Computed values

IrLuBr [P-3m1] / r2SCAN+rVV10 / crystal density: 9.67 g/cm3 / energy relative to competing phases: 131 meV per atom / cohesive energy (E_coh): 5.85 eV per atom / D(E_F): 0.34 per eV per atom
Zn3K2Se4 [Ibam] / r2SCAN / crystal density: 4.23 g/cm3 / energy relative to competing phases: -3 meV per atom / cohesive energy (E_coh): 2.87 eV per atom
ZrMnI6(2-1-14) slab [P-31c] / r2SCAN+rVV10 / γ_surf: 0.2 J m-2
MgFeCrO4 [Imma] / r2SCAN+U, by a search for non-collinear orders / M_tot (noncollinear): 2.00 μB per formula unit
TiCaGeO5 [C2/c] / the study of doping limits (r2SCAN, against HSE06's band edges) / VBM-referenced Fermi energy at the hole-doping limit: 1.83 eV
Zr2Sc6N(10-1) slab [C2/c] / r2SCAN / γ_surf: 1.3 J m-2
CuGe12Si16P3 [P1] / r2SCAN, harmonic / lowest zone-center optical phonon frequency from r2SCAN (imaginary modes shown as negative): 79 cm-1 / r2SCAN frequency of the highest-lying Γ phonon before the LO-TO correction: 500 cm-1 / lowest cell-doubling phonon frequency (r2SCAN, negative if imaginary): 52 cm-1 / r²SCAN minimum phonon frequency (negative if imaginary, otherwise set to 0): 0 cm-1 / maximum phonon frequency (r2SCAN): 500 cm-1 / average phonon frequency ⟨ω⟩ calculated with r2SCAN: 271 cm-1
AlZnPS(11-20) slab [R3m] / r2SCAN / γ_surf: 0.8 J m-2
In3AgP2Te2 [P-4m2], boron interstitial defect / r2SCAN+rVV10 (remark: with the framework broken) / single-atom boron binding energy in the host: -3.13 eV
pentanickel tetraphosphide [P63mc] / r2SCAN / average volume per atom: 12 Å3/atom [experiment: volume = 12.20 Å³/atom (293 K, diffraction)]
CuAlP2S6 [R3] / r2SCAN / average volume per atom: 21 Å3/atom
Sn7CoHg8Ag16Se8S24 [Cm] / r2SCAN+rVV10 / bulk modulus B: 51 GPa